Computed values

Task: estimate the PET-OMat-S+D3(BJ) (machine-learned potential) result for Cs$_{4}$CdNi$_{3}$F$_{12}$ in R$\bar{3}$m (biaxial ε$_{∥}$ = +3.6%, (0001) plane).
Answer: energy difference ΔE with respect to the unstrained lattice 10.93 meV atom⁻¹ and mean in-plane normal stress in the tension-positive convention 2.729 GPa

Q: What does HSE06@PBE give for Ga$_{6}$P$_{5}$As in P3m1?
A: The theoretical E$_{g}$ is 1.99 eV.

Q: What does DFT-PBE give for iridium in Im$\bar{3}$m?
A: The mean atomic volume is 15.1 Å3/atom.
Measurements on Ir (Fm-3m) find a volume of 14.15 Å³/atom (diffraction).

Q: What does DFT-PBEsol give for NaBeSb in P6$_{3}$/mmc (-2.4% biaxial (0001) strain at constant perpendicular cell length)?
A: The mean NN distance is 2.646 Å, the shortest Na–X distance (X in the first shell) is 3.271 Å and the longest center-to-vertex distance in the Na coordination polyhedron is 3.271 Å.

Task: estimate the DFT-PBE result for Li3Ni4NbO8 in C2/m (spins alternating (010) planes) (remark: doubtful).
Answer: degree of spin polarisation around E$_{F}$ 39.51 %

Q: What does DFT-PBEsol give for L10 PtFe in P4/mmm (at 6 GPa)?
A: The ΔV/V is -2.518 %.

Q: What does DFT-PBE give for a 2D sheet of carbon (uniaxial ΔL/L$_{0}$ = -1% along the in-plane direction orthogonal to a shortest lattice vector) (remark: doubtful: the k-mesh, or the interpolation on it, may be too coarse)?
A: The energy difference ΔE with respect to the unstrained lattice is 2.349 meV atom⁻¹ and the 2D uniaxial stress σ (positive in tension) is -3.214 N/m.

Task: estimate the PBE+D3(BJ) result for InGa3S4 in P3m1.
Answer: calculated density 4.176 g/cm3, mean NN distance 2.392 Å, lattice parameter a 3.655 Å, lattice constant c 15.55 Å and mean distance between the sulfur site and the 3 closest atoms 2.392 Å

Q: What does AM05 give for cupric selenide in F$\bar{4}$3m?
A: The mean atomic volume is 19.8 Å3/atom.
Experimentally, CuSe (P63/mmc) has a volume of 19.31 Å³/atom (diffraction).

Task: estimate the PET-OMAD-S (machine-learned potential) result for scandium orthotantalate in C2/c.
Answer: VRH shear modulus G 64.51 GPa, Young's modulus (Voigt–Reuss–Hill average) 170.8 GPa, Poisson's ratio (Voigt–Reuss–Hill average) 0.324, polycrystalline longitudinal sound velocity 5.794 km/s, isotropic aggregate V$_{S}$ 2.958 km/s and Debye temperature derived from elastic moduli 445.2 K

Task: estimate the DFT-PBEsol result for Ti$_{3}$Co$_{3}$Ge$_{2}$Si in P$\bar{6}$ (under +1.5% shear between [11$\bar{2}$0] and [1$\bar{1}$00]).
Answer: electronic density of states near the Fermi level (within about 0.2 eV) 0.776 states/eV per atom, energy difference ΔE with respect to the unstrained lattice 0.835 meV atom⁻¹ and shear stress 1.368 GPa

Task: estimate the DFT-PBEsol result for Hf5Nb in Pmm2.
Answer: calculated density 13.16 g/cm3, mean NN distance 2.869 Å, lattice parameter a 3.026 Å, b 4.867 Å, lattice constant c 8.445 Å and average distance from the Hf site to its first coordination shell 3.112 Å

Task: estimate the DFT-PBEsol result for AuInTe$_{2}$ in R$\bar{3}$m.
Answer: electronic density of states near the Fermi level (within about 0.2 eV) 0.552 states/eV per atom and average v$_{F}$ 7.934 10⁵ m/s

Task: estimate the DFT-PBE result for SC16 gallium monoarsenide (pressure: 6 GPa).
Answer: mean atomic volume 20.3 Å3/atom
In the lab, GaAs (F-43m) at ambient pressure shows a volume of 22.59 Å³/atom (diffraction).

Q: What does DFT-PBE give for a 2D sheet of Nb$_{2}$MoWS$_{8}$ (in-plane ε$_{xx}$ = ε$_{yy}$ = -1%)?
A: The energy difference ΔE with respect to the unstrained lattice is 3.050 meV atom⁻¹ and the mean normal membrane stress (tension positive) is -1.584 N/m.

Task: estimate the MACE-MPA-0 (machine-learned potential) result for W$_{2}$Al in P4$_{2}$/mnm.
Answer: elastic stiffness c44 82.33 GPa

Q: What does PBE+D3(BJ) give for PbHgSeTe in P3m1?
A: The effective mass of electrons is 0.10 m₀.

Task: estimate the DFT-PBE result for GeSi$_{3}$C$_{3}$Sn in Pmm2 (uniaxial [100] strain of -1.5%).
Answer: lattice parameter a 3.091 Å, b 7.399 Å, lattice constant c 4.798 Å, calculated density 4.715 g/cm3, mean NN distance 2.022 Å and shortest Si–X distance (X in the first shell) 1.885 Å

Q: What does DFT (r2SCAN) give for HfZrTi2N4 in Pmmm (+1.6% biaxial strain in the (010) plane, other dimensions held)?
A: The electronic density of states near the Fermi level (within about 0.2 eV) is 0.422 states/eV per atom, the energy difference ΔE with respect to the unstrained lattice is 11.19 meV atom⁻¹ and the mean in-plane normal stress in the tension-positive convention is 9.865 GPa.

Q: What does DFT-PBEsol give for In$_{4}$GaP$_{4}$As in Cm (biaxial ε$_{∥}$ = +2%, (001) plane)?
A: The theoretical minimum direct band gap is 0.329 eV.

Q: What does RPBE give for Au$_{2}$In$_{2}$SnSb in P$\bar{4}$m2?
A: The mean atomic volume is 27.0 Å3/atom.

Task: estimate the MACE-MPA-0 (machine-learned potential) result for Nb$_{2}$RuFe in P4/mmm (remark: without LO-TO splitting).
Answer: highest optical phonon frequency at Γ 224 1/cm

Task: estimate the DFT-PBEsol result for SnSb2O6 in R3.
Answer: elastic stiffness c33 137.9 GPa, elastic stiffness c44 27.39 GPa, Poisson's ratio (Voigt–Reuss–Hill average) 0.312, polycrystalline longitudinal sound velocity 3.541 km/s, isotropic aggregate V$_{S}$ 1.850 km/s and Debye temperature derived from elastic moduli 249.6 K

Task: estimate the PBE0 result for InNbC$_{2}$ in P6$_{3}$mc.
Answer: theoretical E$_{g}$ 1.70 eV

Q: What does PET-OMAD-S+D3(BJ) (machine-learned potential) give for Zr$_{3}$S$_{5}$Se in P3m1?
A: The elastic stiffness c44 is 20.17 GPa and the Poisson's ratio (Voigt–Reuss–Hill average) is 0.225.

Task: estimate the DFT (LDA) result for SnGeSeTe in R3m.
Answer: theoretical minimum direct band gap 0.301 eV

Q: What does PET-OMAD-S+D3(BJ) (machine-learned potential) give for Al3Ga3As4Bi2 in Cm?
A: The mean atomic volume is 24.6 Å3/atom.

Q: What does GFN1-xTB (tight binding) give for Ge$_{9}$Si in I$\bar{4}$m2 (remark: without LO-TO splitting)?
A: The highest optical phonon frequency at Γ is 311 1/cm.

Task: estimate the RPBE result for Hf$_{2}$Ge in I4/mcm (biaxial ε$_{∥}$ = +2%, (001) plane).
Answer: electronic density of states near the Fermi level (within about 0.2 eV) 0.388 states/eV per atom

Q: What does EAM (force field) give for TiTaCo$_{3}$Al$_{3}$ in P$\bar{4}$m2?
A: The K$_{0}$ is 145 GPa.

Q: What does GFN1-xTB (tight binding) give for hcp metallic silver?
A: The VRH shear modulus G is 25.70 GPa, the Young's modulus (Voigt–Reuss–Hill average) is 71.63 GPa, the elastic stiffness c11 is 144.7 GPa, the elastic stiffness c12 is 100.2 GPa, the elastic stiffness c13 is 89.52 GPa and the elastic stiffness c33 is 163.4 GPa.
As measured, Ag (fcc, Fm-3m) has a shear modulus of 30.3 GPa. As measured, Ag (phase not stated) has a Young's modulus of 80 GPa (polycrystal, 77 K, tape vacuum annealed at 800 C, mainly {110}<uvw> texture, tensile test).

Q: What does DFT (r2SCAN) give for Na$_{3}$AgO in Pm$\bar{3}$m (biaxial ε$_{∥}$ = -2.4%, (001) plane)?
A: The energy difference ΔE with respect to the unstrained lattice is 5.684 meV atom⁻¹ and the mean in-plane normal stress in the tension-positive convention is -2.099 GPa.